Formula; Symmetry; Case; Theory; Remark; Result; experimental value
RuPd2NiGe2; P-4m2; neutral ruthenium on the nickel site, 24-atom simulation cell, with respect to the elemental phases; PBEsol; -; ΔE_f 1.4 eV; -
rock-salt LiCl; Fm-3m; -; HSE06@PBE; -; calculated minimum direct band gap 7.764 eV; band gap = 9.33 eV
Y2ScAlO6(11-20) surface; R-3; 5.5 Å slab; PBEsol; -; "average nearest-neighbour interatomic distance 1.941 Å; separation of the film's two opposite outermost atomic planes 4.515 Å; min. internuclear distance 1.828 Å"; -
W3Mo; Cmmm; (010) surface, 6.7 Å film; r2SCAN; -; work function Φ 4.9 eV; -
LaIrSi3; I4mm; neutral silicon vacancy defect (5-fold site), calculated in a cell of 25 atoms; PBE; -; N(E) within ~0.4 eV of E_F 0.330 states/eV per atom; -
β-Si3N4; P63/m; neutral Li interstitial, 28-atom cell; PBEsol; -; "calculated width of the largest electronic gap close to E_F 4.209 eV; calculated highest occupied to lowest unoccupied eigenvalue gap 0.000 eV"; undoped Si3N4 (amorphous): band gap = 5.0 eV (approximate value)
SnSSe; P3m1; -; LDA; -; CBM effective mass 0.28 m_e; -
HfZr2Se6; R-3; freestanding sheet, layer count 1; HSE06@PBE; -; calculated band-gap energy 1.4 eV; -
ordered Zr0.5Ti0.5O; P321; -; MACE-MPA-0 (machine-learned potential); -; volume 12 Å³/atom; -
MgCdSSe; P3m1; Sb substituting for Mg, 1 in 9; B3LYP; -; "calculated width of the largest electronic gap close to E_F 1.769 eV; calculated highest occupied to lowest unoccupied eigenvalue gap 0.246 eV; total spin magnetic moment of the cell 1 μB; largest on-site spin moment 0.029 μB"; -
PNbO4; Cmmm; -; r2SCAN; -; volume 9 Å³/atom; -
SrC2N2S2; C2/c; -; PBEsol; -; calculated band-gap energy 3.7 eV; -
GeTiO3; -; antimony incorporated on the germanium sublattice in a sheet, x_Sb = 25%; PBEsol; doubtful; mean distance between the dopant and its 3 nearest neighbours 1.977 Å; -
sudovikovite (PtSe2); -; phosphorus incorporated on the selenium sublattice, x_P = 8.33%; r2SCAN; doubtful: the average over energy may be far from the value at the Fermi level itself, and can even change the other way; N(E) within ~0.4 eV of E_F 0.184 states/eV per atom; -
InBP2; P3m1; (11-20) surface, 3.6 Å film; PBE; -; electron affinity χ 4.4 eV; -
Na2ClBr; R-3m; -; LDA; -; calculated minimum direct band gap 4.161 eV; -
CoPdSi2(001) surface; P21; 4.6 Å slab; PBEsol; -; work function Φ 4.8 eV; -
ScSn2SbSe5; P3m1; -; PET-OMat-S (machine-learned potential); doubtful: it includes the strain energy of another functional's geometry; enthalpy of formation -0.7 eV per atom; -
epsilon-GaSe; -; -; PBE+D3(BJ); -; "unit-cell parameter a 3.781 Å; length of lattice vector c 15.89 Å"; a = 3.755 Å
ordered AlP0.4As0.6(100) surface; I-4m2; 7.9 Å slab; r2SCAN; -; "average nearest-neighbour interatomic distance 2.380 Å; separation of the film's two opposite outermost atomic planes 6.586 Å; min. internuclear distance 2.328 Å"; -
3R-NbS2; R3m; freestanding sheet, 2L; PBE+D3(BJ); -; "average nearest-neighbour interatomic distance 2.468 Å; vertical height h between the lowest and highest atoms 9.074 Å; average layer spacing d_avg 5.937 Å"; -
Co2NiAl3; P-3m1; neutral cobalt vacancy defect, 36-atom simulation cell, with respect to the elemental phases; PBE; -; ΔE_f 0.8 eV; -
ordered PbSnI3.5Br0.5; -; freestanding sheet; HSEsol; doubtful; ionization potential 6.7 eV; -
ordered Cd0.5Mg0.5S0.5Te0.5(11-20) surface; P3m1; 8.6 Å slab; PBEsol; -; E_surf 0.3 J/m^2; -
YCI; -; neutral iodine vacancy defect in a sheet, 24-atom simulation cell, with respect to the elemental phases; r2SCAN; -; ΔE_f 3.0 eV; -
Ga2NAs; P3m1; neutral gallium on the arsenic site, 36-atom simulation cell, with respect to the elemental phases; r2SCAN; doubtful: it includes the strain energy of another functional's geometry; ΔE_f 1.0 eV; -
TiPBr; Pmmn; -; PBE+D3(BJ); -; lowest zone-centre optic mode frequency (negative when imaginary) 74.67 cm⁻¹; -
InGaAlN3; Cm; Pb substituting for In (site 2 of 2), 1 in 6; PBE; -; "total spin magnetic moment of the cell 0.924 μB; largest on-site spin moment 0.162 μB"; -
B2 RuAl(110) surface; -; 8.4 Å slab; r2SCAN; -; E_surf 2.4 J/m^2; -
C15 SrAl2; -; neutral strontium on the aluminum site, calculated in a cell of 48 atoms; r2SCAN; -; "mean outward NN displacement Δr around the defect 0.223 Å; largest displacement of a host atom 0.243 Å"; -
TiNi3Al2; P-3m1; -; PET-OMat-S (machine-learned potential); -; volume 13 Å³/atom; -
Al2O3; R3m; neutral oxygen vacancy defect (site 2 of 3), calculated in a cell of 35 atoms; PBE; -; "mean outward NN displacement Δr around the defect -0.105 Å; largest displacement of a host atom 0.685 Å"; -